Computed values

At the PBEsol level, GaAlBi2 (P3m1) shows a lattice parameter along the a axis of 4.472 Å, a cell length c of 7.357 Å, a calculated density of 6.707 g/cm3, an average nearest-neighbor distance of 2.742 Å, a minimum distance from Bi to its nearest neighbors of 2.742 Å and a first-shell Bi bond distance (max.) of 2.766 Å.
At the PBEsol level, L12 Pt3Fe (Pm-3m) (remark: not the ground state) shows a lattice parameter along the a axis of 3.855 Å, a calculated density of 18.58 g/cm3 and an average nearest-neighbor distance of 2.726 Å. In experiments on Pt3Fe (Pm-3m), a = 3.866 Å (X-ray powder diffraction) and the density is 18.41 g/cm³ (isoferroplatinum, calculated from X-ray cell).
According to PBE, chromium mononitride (P-6m2) (+1.2% biaxial strain in the (11-20) plane) has a lattice parameter along the a axis of 2.701 Å, a cell length c of 2.627 Å, a calculated density of 6.660 g/cm3, an average nearest-neighbor distance of 2.029 Å, a minimum distance from Cr to its nearest neighbors of 2.029 Å and a first-shell Cr bond distance (max.) of 2.044 Å. When unstrained CrN (NaCl type, Fm-3m) is measured, the density is 6.1 g/cm³ (X-ray density, X-ray powder diffraction).
At the r²SCAN level, PbCd5S2Se4 (Cm) (+0.75% uniaxial strain along [010]) shows a lattice parameter along the a axis of 18.73 Å, a cell length b of 4.339 Å, a cell length c of 8.778 Å, a calculated density of 5.445 g/cm3, an average nearest-neighbor distance of 2.622 Å and a minimum distance from Cd to its nearest neighbors of 2.528 Å.
According to PBEsol, CuPt-ordered InGaSb2 has a lattice parameter along the a axis of 4.467 Å, a cell length c of 21.93 Å, a calculated density of 5.628 g/cm3, an average nearest-neighbor distance of 2.693 Å, a minimum distance from In to its nearest neighbors of 2.777 Å and a first-shell In bond distance (max.) of 2.818 Å.
At the PBEsol level, wurtzite tin carbide shows a lattice parameter along the a axis of 3.553 Å, a cell length c of 5.818 Å, a calculated density of 6.823 g/cm3 and an average nearest-neighbor distance of 2.176 Å.
According to PBE+D3(BJ), AgInOSe (Pmm2) (at 2 GPa) has a lattice parameter along the a axis of 3.046 Å, a cell length b of 4.093 Å, a cell length c of 6.447 Å, a calculated density of 6.563 g/cm3, an average nearest-neighbor distance of 2.133 Å and an avg. NN distance at the In site (2 neighbors) of 2.175 Å.
According to PBEsol, Na2MgSn (P63/mmc) (-1.5% biaxial strain in the (0001) plane) has a lattice parameter along the a axis of 4.944 Å, a cell length c of 10.01 Å, a calculated density of 2.962 g/cm3, an average nearest-neighbor distance of 3.062 Å, a minimum distance from Sn to its nearest neighbors of 2.855 Å and a first-shell Sn bond distance (max.) of 2.855 Å. When unstrained Na2MgSn (P63/mmc) is measured, a = 5.049, c = 10.095 Å (293 K, diffraction).
According to PBE, cobalt(II) carbonate (R-3c) (-1.5% uniaxial strain along [0001]) has a lattice parameter along the a axis of 4.701 Å, a cell length c of 14.83 Å, a calculated density of 4.174 g/cm3, an average nearest-neighbor distance of 1.460 Å, a minimum distance from C to its nearest neighbors of 1.295 Å and a first-shell C bond distance (max.) of 1.295 Å. When unstrained CoCO3 (R-3c) is measured, the density is 4.13 g/cm³ (288 to 298 K). When unstrained CoCO3 (calcite type, R-3c) is measured, a = 4.662, c = 14.963 Å.
At the PBEsol level, HfSnGe2O8 (Cmm2) (-1.2% biaxial strain in the (010) plane) shows a lattice parameter along the a axis of 6.421 Å, a cell length b of 6.562 Å, a cell length c of 6.051 Å, a calculated density of 7.431 g/cm3, an average nearest-neighbor distance of 1.915 Å and a minimum distance from O to its nearest neighbors of 1.875 Å.
At the LDA level, Hf2CoPtSi4 (Pm) (+1.5% biaxial strain in the (001) plane) shows a lattice parameter along the a axis of 6.089 Å, a cell length b of 3.012 Å, a cell length c of 6.635 Å, a calculated density of 9.873 g/cm3, an average nearest-neighbor distance of 2.443 Å and a minimum distance from Hf to its nearest neighbors of 2.611 Å.
According to PBE, KTaO2S (P4/mmm) (at 5 GPa) has a lattice parameter along the a axis of 4.002 Å, a cell length c of 4.874 Å, a calculated density of 6.045 g/cm3, an average nearest-neighbor distance of 2.254 Å, a minimum distance from Ta to its nearest neighbors of 2.001 Å and a first-shell Ta bond distance (max.) of 2.001 Å.
According to PBEsol, Pd4GeSi3 (Pm) (+1.2% biaxial strain in the (001) plane) has a lattice parameter along the a axis of 5.711 Å, a cell length b of 3.479 Å, a cell length c of 6.062 Å, a calculated density of 8.033 g/cm3, an average nearest-neighbor distance of 2.451 Å and a minimum distance from Ge to its nearest neighbors of 2.508 Å.
At the PBE level, CsK3Hg4Sb4 (P2/m) (+4.5% uniaxial strain along [100]) shows a lattice parameter along the a axis of 8.895 Å, a cell length b of 4.811 Å, a cell length c of 10.87 Å, a calculated density of 5.494 g/cm3, an average nearest-neighbor distance of 3.203 Å and a minimum distance from Hg to its nearest neighbors of 2.865 Å.
At the PBE+D3(BJ) level, Bi6TeSe5 (P3m1) (+1% biaxial strain in the (0001) plane) shows a lattice parameter along the a axis of 4.295 Å, a cell length c of 22.60 Å, a calculated density of 8.171 g/cm3, an average nearest-neighbor distance of 2.975 Å, a minimum distance from Te to its nearest neighbors of 3.060 Å and a first-shell Te bond distance (max.) of 3.060 Å.
According to LDA, L11 NiCu has a lattice parameter along the a axis of 2.441 Å, a cell length c of 12.05 Å, a calculated density of 9.791 g/cm3, an average nearest-neighbor distance of 2.441 Å, a minimum distance from Cu to its nearest neighbors of 2.441 Å and a first-shell Cu bond distance (max.) of 2.453 Å.
According to PBEsol, Hg4S3Te (I-42m) (+2.4% biaxial strain in the (001) plane) has a lattice parameter along the a axis of 6.194 Å, a cell length c of 23.23 Å, a calculated density of 7.647 g/cm3, an average nearest-neighbor distance of 2.594 Å, a minimum distance from Te to its nearest neighbors of 2.767 Å and a first-shell Te bond distance (max.) of 2.800 Å.
According to PBE, beta-Y2Si2O7 (C2/m) has a lattice parameter along the a axis of 6.919 Å, a cell length b of 9.064 Å, a cell length c of 4.781 Å, a calculated density of 3.918 g/cm3, an average nearest-neighbor distance of 1.755 Å and a β (conventional cell) of 102.0 °. As measured, Y2Si2O7 (C2/m) has a = 6.9, b = 8.98, c = 4.72 Å (on the paper's own axes) and a density of 4.05 g/cm³ (keiviite, monoclinic, thortveitite group).
According to PBE, Ca3SiO (Imma) has a lattice parameter along the a axis of 6.674 Å, a cell length b of 9.442 Å, a cell length c of 6.706 Å, a calculated density of 2.583 g/cm3, an average nearest-neighbor distance of 2.513 Å and a minimum distance from Ca to its nearest neighbors of 2.375 Å. Experiment gives Ca3SiO (Imma) a = 6.67, b = 9.43, c = 6.67 Å (powder X-ray diffraction, on the paper's own axes).
At the PBE level, HfSnO4 (Cmmm) (-1% uniaxial strain along [010]) shows a lattice parameter along the a axis of 6.840 Å, a cell length b of 6.829 Å, a cell length c of 3.233 Å, a calculated density of 7.943 g/cm3, an average nearest-neighbor distance of 2.087 Å and a minimum distance from O to its nearest neighbors of 2.084 Å.
At the r2SCAN+D3(BJ) level, NbW3S4Se4 (Pm) (+1.5% uniaxial strain along [010]) shows a lattice parameter along the a axis of 5.644 Å, a cell length b of 3.325 Å, a cell length c of 12.63 Å, a calculated density of 7.627 g/cm3, an average nearest-neighbor distance of 2.449 Å and a minimum distance from Nb to its nearest neighbors of 2.438 Å.
According to PBEsol, ScYAl2O6 (P4/mmm) (at 20 GPa) has a lattice parameter along the a axis of 3.551 Å, a cell length c of 7.097 Å, a calculated density of 5.267 g/cm3, an average nearest-neighbor distance of 1.915 Å and an avg. NN distance at the Sc site (12 neighbors) of 2.496 Å.
According to PBE+U, Ba3V4O9 (C2) has a lattice parameter along the a axis of 9.807 Å, a cell length b of 5.692 Å, a cell length c of 8.477 Å and a β (conventional cell) of 113.1 °.
According to r²SCAN, SnGe5Si2 (P3m1) (-0.5% uniaxial strain along [0001]) has a lattice parameter along the a axis of 4.039 Å, a cell length c of 13.25 Å, a calculated density of 4.774 g/cm3, an average nearest-neighbor distance of 2.445 Å, a minimum distance from Sn to its nearest neighbors of 2.549 Å and a first-shell Sn bond distance (max.) of 2.625 Å.
At the PBEsol level, rhombohedral BaTiO3 (R3m) shows a lattice parameter along the a axis of 5.658 Å, a cell length c of 6.956 Å, a calculated density of 6.025 g/cm3, an average nearest-neighbor distance of 2.061 Å, a minimum distance from Ba to its nearest neighbors of 2.771 Å and a first-shell Ba bond distance (max.) of 2.903 Å. When BaTiO3 (R3m) is measured, a = 5.655, c = 6.955 Å (diffraction). When BaTiO3 (P4mm) is measured, the density is 6.01 g/cm³ (ceramic, sintered, made by direct writing, near full density).
According to LDA, Ba3ZrHf2O9 (P4/mmm) has a lattice parameter along the a axis of 4.128 Å, a cell length c of 12.39 Å, a calculated density of 7.901 g/cm3, an average nearest-neighbor distance of 2.231 Å, a minimum distance from O to its nearest neighbors of 2.053 Å and a first-shell O bond distance (max.) of 2.084 Å.
At the PBEsol level, A15 Mo3Pt (Pm-3n) (-1.6% uniaxial strain along [111]) shows a lattice parameter along the a axis of 4.954 Å, a calculated density of 13.20 g/cm3, an average nearest-neighbor distance of 2.549 Å, a minimum distance from Mo to its nearest neighbors of 2.477 Å, a first-shell Mo bond distance (max.) of 3.089 Å and an average lateral strain of 0.677 %. As measured, unstrained Mo3Pt (A15, Pm-3n) has a = 4.989 Å.
At the PBEsol level, SrVSb2 (I4/mmm) (+0.5% biaxial strain in the (110) plane) shows a lattice parameter along the a axis of 4.190 Å, a cell length c of 23.81 Å, a calculated density of 6.071 g/cm3, an average nearest-neighbor distance of 2.921 Å, a minimum distance from Sb to its nearest neighbors of 2.717 Å and a first-shell Sb bond distance (max.) of 2.976 Å.
At the rev-vdW-DF2 level, Ge2SSe (Pmn2_1) (-1% uniaxial strain along [100]) shows a lattice parameter along the a axis of 3.754 Å, a cell length b of 10.82 Å, a cell length c of 4.391 Å, a calculated density of 4.772 g/cm3, an average nearest-neighbor distance of 2.511 Å and a minimum distance from S to its nearest neighbors of 2.448 Å.
At the PBE+U level, Cu2NiAs2O7 (C2/c) shows a lattice parameter along the a axis of 16.42 Å, a cell length b of 4.953 Å, a cell length c of 9.150 Å and a β (conventional cell) of 111.9 °.
At the PBEsol level, TiGe2O6 (C222) (at 7.5 GPa) shows a lattice parameter along the a axis of 5.115 Å, a cell length b of 9.402 Å, a cell length c of 6.077 Å, a calculated density of 3.285 g/cm3, an average nearest-neighbor distance of 1.723 Å and a minimum distance from Ti to its nearest neighbors of 1.771 Å.
According to LDA, Li2Zn2GaSb (R3m) has a lattice parameter along the a axis of 4.348 Å, a cell length c of 19.29 Å, a calculated density of 5.301 g/cm3 and an average nearest-neighbor distance of 2.624 Å.